Simulation summary

TaRuC in P-62m by PET-OMAD-S (machine-learned potential) -> min. optical phonon freq. at Γ (imag. as negative) 116.7 cm^-1
PtAu2 in #139 by HSE12+SOC -> calculated bandgap energy 0.00 eV
MgAl2O4 spinel in #227 by WC -> calculated minimum vertical band gap 5.294 eV
ScPt2Pb in Fm-3m by DFT-HSE06 -> min. optical phonon freq. at Γ (imag. as negative) 40.17 cm^-1
half-Heusler LiZnP, biaxial ε∥ = -3%, (111) plane by DFT-HSE06 -> calculated bandgap energy 1.76 eV; vs measured: unstrained LiZnP (half-Heusler, F-43m): band gap = 2.04 eV
TlCdInI5Br in #1 by DFT-PBEsol -> polycrystalline P-wave velocity 2.087 km/s, polycrystalline transverse sound velocity 1.036 km/s, Debye temperature from elastic constants 101.9 K
W2MoAl in #131 by DFT-r2SCAN -> cell length a 4.986 Å, c-axis length 4.917 Å, ρ 13.33 g/cm^3, mean nearest-neighbour (NN) spacing 2.548 Å
Mg3AlGaS6 in #160 by DFT-PBEsol -> hole effective mass (harmonic mean over directions) 0.817 mₑ, Voigt–Reuss–Hill shear modulus 14.78 GPa, Hill-averaged Young's modulus 41.31 GPa, C11 86.91 GPa, C12 52.04 GPa
ordered Cd0.4Mg0.6S0.2Te0.8 in #160 by PET-MAD-S 1.6+D3(BJ) (machine-learned potential) -> mean atomic volume 31.6 Å^3/atom
AlSb, under uniaxial strain of -1% in the [110] direction by DFT-r2SCAN -> mean atomic volume 29.4 Å^3/atom; vs measured: unstrained AlSb (F-43m): volume = 28.86 Å³/atom (diffraction)
Mg4LiAg2 in R-3m, on the lattice of Mg4PdAg2 by DFT-r2SCAN -> near-Fermi-level density of states (DOS, window half-width ≈ 0.2 eV) 0.336 states/eV per atom
BaB2PbO6 in R-3, +1% biaxial strain in the (10-10) plane by MACE-MPA-0 (machine-learned potential) -> E(ε) − E(0) 1.102 meV per atom, avg. in-plane stress (+ = tension) 1.228 GPa
TaNb2Au6Al3 in #65 by DFT-r2SCAN -> min. optical phonon freq. at Γ (imag. as negative) 61.78 cm^-1
GaAl2BSb4 in #160 by DFT-PBEsol -> mean atomic volume 26.2 Å^3/atom
BaY2Ag3 in #123 by DFT-HSE06 -> near-Fermi-level density of states (DOS, window half-width ≈ 0.2 eV) 0.728 states/eV per atom
BaAg2GaSn in #44 by DFT-HSE06 -> near-Fermi-level density of states (DOS, window half-width ≈ 0.2 eV) 0.340 states/eV per atom